Simulation summary

Q: What does DFT-r2SCAN give for Heusler ScNi2Al?
A: The atomic volume is 13.5 Å3/atom.

Task: estimate the DFT-r2SCAN result for Ti2MnC2H (P4/nmm, No. 129).
Answer: density ρ 4.95 g cm⁻³, E_hull (compound itself excluded from the hull) 41 meV/atom, cohesive energy 5.69 eV/atom and electronic DOS g(EF) 0.17 per eV per atom

Task: estimate the r2SCAN+rVV10 result for YBiHfO5 (P21/c).
Answer: density ρ 8.22 g cm⁻³

Task: estimate the DFT-r2SCAN result for Ta7C (C2/m, No. 12).
Answer: density ρ 16.01 g cm⁻³, E_hull (compound itself excluded from the hull) 75 meV/atom and electronic DOS g(EF) 0.83 per eV per atom

Q: What does DFT-r2SCAN give for Sc2Ta2N (C2/m, No. 12)?
A: The formation energy is -0.85 eV/atom.

Q: What does r2SCAN+U give for GaTiO3 (C2)?
A: The net magnetic moment μ is 0.00 Bohr magnetons per atom.

Task: estimate the DFT-r2SCAN result for the VSiO3 (0001) surface (R-3, No. 148).
Answer: IP 3.03 eV

Task: estimate the r2SCAN+U result for HfMoO4 (P4/mmm, No. 123).
Answer: max. atomic moment 1.32 Bohr magnetons, Js 0.00 T and FM stabilisation energy against the most favourable competing order -4 meV per magnetic atom

Task: estimate the DFT-r2SCAN result for Nb4Ge3 (I4/mcm, No. 140).
Answer: density ρ 7.68 g cm⁻³, E_hull (compound itself excluded from the hull) 231 meV/atom, cohesive energy 5.62 eV/atom and electronic DOS g(EF) 0.35 per eV per atom

Task: estimate the rev-vdW-DF2 result for NiGaSe2 (I-42d, No. 122).
Answer: formation energy -0.35 eV/atom

Task: estimate the DFT-r2SCAN result for the MnGa3As4 (221) surface (P-43m, No. 215).
Answer: surface energy per unit area 0.77 J/m^2

Task: estimate the r2SCAN+U result for BaCuFeO3 (P4/nmm).
Answer: formation energy -1.87 eV/atom

Task: estimate the DFT-r2SCAN result for FeB (Cmcm, No. 63).
Answer: atomic volume 8.1 Å3/atom
Experiment gives FeB (Pnma) a volume of 8.23 Å³/atom (300 K, diffraction).

Task: estimate the DFT-r2SCAN result for AuAlSi2 (P21/m, No. 11).
Answer: density ρ 6.08 g cm⁻³, E_hull (compound itself excluded from the hull) 39 meV/atom, cohesive energy 4.25 eV/atom and electronic DOS g(EF) 0.15 per eV per atom

Task: estimate the DFT-r2SCAN result for SrZnAl2S5 (I4/mcm, No. 140).
Answer: density ρ 3.36 g cm⁻³, E_hull (compound itself excluded from the hull) 322 meV/atom and cohesive energy 4.02 eV/atom

Task: estimate the r2SCAN+U+rVV10 result for CrP2O6 (I4/mmm, No. 139).
Answer: atomic volume 15.6 Å3/atom

Task: estimate the r2SCAN+rVV10 result for Cu3VS3 (Cmm2, No. 35).
Answer: density ρ 4.55 g cm⁻³, E_hull (compound itself excluded from the hull) 112 meV/atom, cohesive energy 4.35 eV/atom and electronic DOS g(EF) 0.15 per eV per atom

Task: estimate the DFT-r2SCAN result for the Co3Se4 (20-1) surface (C2/c, No. 15).
Answer: electron work function 5.10 eV

Task: estimate the r2SCAN+rVV10 result for Fe2NbIn (P3m1, No. 156).
Answer: atomic volume 16.5 Å3/atom

Q: What does DFT-PBEsol give for Cr3Th4N8 (I4/mmm)?
A: The density ρ is 10.49 g cm⁻³, the E_hull (compound itself excluded from the hull) is -7 meV/atom and the electronic DOS g(EF) is 0.39 per eV per atom.

Task: estimate the DFT-HSE06 result for Na5HfP3 (P21/c, No. 14).
Answer: formation energy -0.66 eV/atom

Task: estimate the r2SCAN+rVV10 result for WZn3As4 (P-1, No. 2).
Answer: density ρ 7.33 g cm⁻³, E_hull (compound itself excluded from the hull) 65 meV/atom, cohesive energy 3.32 eV/atom and electronic DOS g(EF) 0.30 per eV per atom

Q: What does r2SCAN+DMFT at 600 K with a fixed double counting give for La2Mn2Ge2N (C2/m)?
A: The magnetic-ion contribution to the states at the poorer edge of the DMFT gap (0 if there is no gap or a wide band sets it) is 0.00 % and the DMFT lasting moment m averaged over the Mn sites is 3.09 Bohr magnetons.

Task: estimate the PBEsol+U+V result for Ti6VTc3O20 (I41md) (element: V).
Answer: mean U_LR 6.94 eV, mean extended Hubbard parameter V for metal–ligand pairs (linear response) 1.42 eV and fraction of d character at the top of the valence band in PBEsol+U+V 28 %

Task: estimate the r2SCAN+U result for W2O5 (C2/c, No. 15).
Answer: shear elastic modulus 73 GPa and Young's modulus E 185 GPa

Q: What does DFT-r2SCAN give for Y4Co3Ni (Cc, No. 9) (remark: not an altermagnet, but too close in energy to one to be ranked)?
A: The spin polarisation of the current along its most favourable direction is 0.00 %, the max. AM spin splitting is 0.00 eV and the average altermagnetic spin splitting is 0.000 eV.

Q: What does r2SCAN+U give for ordered Sr0.25Ca0.75MnO3 (Pmc21, No. 26)?
A: The density ρ is 4.91 g cm⁻³.

Q: What does derived from r2SCAN and from the RPA on formation and cohesion (on r2SCAN's orbitals) give for Ca2Pd3Ge (R-3m)?
A: The discrepancy in energy of formation between the random-phase approximation and the exchange-correlation functional is 0.04 eV/atom.

Task: estimate the DFT-r2SCAN result for Nb2MnFe3 (P63/mmc, No. 194).
Answer: net magnetic moment μ 0.35 Bohr magnetons per atom

Q: What does r2SCAN+U+rVV10 give for VI3 (P63/mcm, No. 193)?
A: The atomic volume is 35.9 Å3/atom.

Q: What does r2SCAN+rVV10 give for Sr2SnWO6 (P-1, No. 2)?
A: The net magnetic moment μ is 0.00 Bohr magnetons per atom.

Task: estimate the r2SCAN+rVV10 result for In3NbS6 (Imm2, No. 44).
Answer: net magnetic moment μ 0.00 Bohr magnetons per atom